{"compound": "GaAlO3", "space_group": "Pnma", "lab value": "GaAlO3 (alloy, R-3c): band gap 6.45 eV (film, XPS energy-loss onset)", "method": "r2SCAN+D4", "theoretical minimum direct band gap [eV]": 3.494}
{"compound": "Pb2HfZrO6", "space_group": "P4/mmm", "system": "on the lattice of Pb2HfTiO6", "method": "GGA-PBEsol", "directionally averaged hole effective mass (harmonic mean) [m₀]": 0.405}
{"compound": "intermetallic AgCd", "space_group": "Pm-3m", "lab value": "volume 18.46 Å³/atom (diffraction)", "method": "GGA-PBEsol", "atomic volume [Å^3/atom]": 17.8}
{"compound": "clinopyroxene magnesium metagermanate", "space_group": "C2/c", "lab value": "volume 10.88 Å³/atom (293 K, diffraction)", "method": "GGA-PBEsol", "atomic volume [Å^3/atom]": 11.0}
{"compound": "sodium manganese oxide (Na7Mn5O12)", "space_group": "C2", "method": "r²SCAN", "magnetization M [μ_B/atom]": 0.75}
{"compound": "tetragonal silicon disulfide", "system": "-1.5% isotropic strain within the (001) plane", "method": "r²SCAN", "E(ε) − E(0) [meV per atom]": 0.902, "average in-plane normal stress (+ tensile, − compressive) [GPa]": -0.385}
{"compound": "intermetallic Mn3Pt", "space_group": "P-4m2", "system": "-2.25% isotropic strain within the (001) plane", "method": "SevenNet-0 (machine-learned potential)", "remark": "doubtful", "E(ε) − E(0) [meV per atom]": 8.874, "average in-plane normal stress (+ tensile, − compressive) [GPa]": -5.721}
{"compound": "Hf2WGeO8", "space_group": "P2", "method": "r²SCAN", "atomic volume [Å^3/atom]": 13.8}
{"compound": "InGaS2", "space_group": "P-6m2", "method": "PBEsol+D3", "theoretical band gap [eV]": 0.95}
{"compound": "TaNbS2Se2", "space_group": "P3m1", "method": "r2SCAN+D3(BJ)-ATM", "remark": "doubtful: it includes the strain energy of another functional's geometry", "E_f [eV/atom]": -1.11}
{"compound": "vacancy-ordered double perovskite potassium hexachlorostannate", "space_group": "Fm-3m", "system": "[111] axis strained uniaxially by +2%", "lab value": "unstrained K2SnCl6 (Fm-3m): volume 27.64 Å³/atom (diffraction)", "method": "GGA-PBEsol", "atomic volume [Å^3/atom]": 27.7}
{"compound": "HgIn2Te4", "space_group": "Aem2", "lab value": "HgIn2Te4 (I-4): volume 33.81 Å³/atom (diffraction)", "method": "GGA-PBEsol", "atomic volume [Å^3/atom]": 34.4}